First-principles data

Calculations on WC-type tantalum arsenide with DFT (r2SCAN) (remark: doubtful) yield a resistivity from phonons at 300 K (in the basal plane) of 36.78 μΩ cm, a resistivity from phonons at 300 K (along c) of 13.92 μΩ cm, an electron-phonon coupling constant λ of 0.069 and an electrons' mean free path at 300 K of 27.73 nm. Experiment gives TaAs (I41md) a resistivity of 35 μΩ cm (single crystal, 300 K).
Calculations on rutile-type ruthenium(IV) oxide with DFT (r2SCAN) yield a resistivity from phonons at 300 K (in the basal plane) of 31.01 μΩ cm, a resistivity from phonons at 300 K (along c) of 36.68 μΩ cm, an electron-phonon coupling constant λ of 0.654 and an electrons' mean free path at 300 K of 5.514 nm. Experimentally, RuO2 (P42/mnm) has a resistivity of 40 μΩ cm (298 K) and a resistivity of 36 μΩ cm (along c, 295 K, AC four-probe).
Calculations on ZrMoC (I41md) (on the lattice of TiMoC) with DFT-PBEsol yield a resistivity from phonons at 300 K (in the basal plane) of 62.47 μΩ cm, a resistivity from phonons at 300 K (along c) of 121.4 μΩ cm, an electron-phonon coupling constant λ of 0.673 and an electrons' mean free path at 300 K of 2.393 nm.
Calculations on B1 scandium arsenide (biaxially strained by +2% in the (001) plane, cell otherwise fixed) with DFT-PBEsol yield a resistivity from phonons at 300 K (in the basal plane) of 17.56 μΩ cm, a resistivity from phonons at 300 K (along c) of 15.46 μΩ cm, an electron-phonon coupling constant λ of 0.124 and an electrons' mean free path at 300 K of 25.19 nm. When unstrained ScAs (Fm-3m) is measured, the resistivity is 219 μΩ cm (powder, 300 K, four-lead).
With DFT-PBEsol, we obtain for NaCl-type indium monotelluride (-3% isotropic strain within the (111) plane) a resistivity from phonons at 300 K (in the basal plane) of 17.49 μΩ cm, a resistivity from phonons at 300 K (along c) of 15.47 μΩ cm, an electron-phonon coupling constant λ of 0.622 and an electrons' mean free path at 300 K of 7.144 nm. Experiment gives unstrained InTe (cubic rocksalt, Fm-3m) an electron–phonon coupling constant of 0.63 (by McMillan's formula, specific heat with McMillan formula).
Calculations on NbGeSb (P4/nmm) with DFT-PBEsol yield a resistivity from phonons at 300 K (in the basal plane) of 32.47 μΩ cm, a resistivity from phonons at 300 K (along c) of 48.53 μΩ cm, an electron-phonon coupling constant λ of 0.145 and an electrons' mean free path at 300 K of 12.71 nm.
With DFT (r2SCAN), we obtain for 211 MAX phase Nb₂AlC (+3.6% strain applied along the [0001] axis) a resistivity from phonons at 300 K (in the basal plane) of 12.32 μΩ cm, a resistivity from phonons at 300 K (along c) of 66.04 μΩ cm, an electron-phonon coupling constant λ of 0.344 and an electrons' mean free path at 300 K of 8.369 nm. Measurements on unstrained Nb2AlC (211 MAX phase, P63/mmc) find a resistivity of 39 μΩ cm (300 K). Measurements on unstrained Nb2AlC (P63/mmc) find a resistivity of 29 μΩ cm (300 K).
With DFT-PBEsol, we obtain for CaRu₂P₂ (I4/mmm) (lattice fixed to that of CaNi₂P₂) a resistivity from phonons at 300 K (in the basal plane) of 12.63 μΩ cm, a resistivity from phonons at 300 K (along c) of 7.674 μΩ cm, an electron-phonon coupling constant λ of 0.222 and an electrons' mean free path at 300 K of 14.21 nm.
Calculations on AlB2-type zirconium diboride (P6/mmm) with DFT (r2SCAN) yield a resistivity from phonons at 300 K (in the basal plane) of 4.863 μΩ cm, a resistivity from phonons at 300 K (along c) of 5.940 μΩ cm, an electron-phonon coupling constant λ of 0.127 and an electrons' mean free path at 300 K of 47.20 nm. In experiments on ZrB2 (P6/mmm), the resistivity is 9.2 μΩ cm (298 K) and the resistivity is 10 μΩ cm (AlB2-type hexagonal, ceramic, 300 K, four-probe ac resistivity).
With DFT-PBEsol, we obtain for PtAg (I4₁/amd) a resistivity from phonons at 300 K (in the basal plane) of 12.15 μΩ cm, a resistivity from phonons at 300 K (along c) of 11.76 μΩ cm, an electron-phonon coupling constant λ of 0.165 and an electrons' mean free path at 300 K of 13.48 nm.
With DFT (r2SCAN), we obtain for WTaC (R3m) a resistivity from phonons at 300 K (in the basal plane) of 20.15 μΩ cm, a resistivity from phonons at 300 K (along c) of 22.82 μΩ cm, an electron-phonon coupling constant λ of 0.568 and an electrons' mean free path at 300 K of 5.093 nm.
With DFT-PBEsol, we obtain for RhCu (P3m1) a resistivity from phonons at 300 K (in the basal plane) of 10.85 μΩ cm, a resistivity from phonons at 300 K (along c) of 13.35 μΩ cm, an electron-phonon coupling constant λ of 0.313 and an electrons' mean free path at 300 K of 7.180 nm.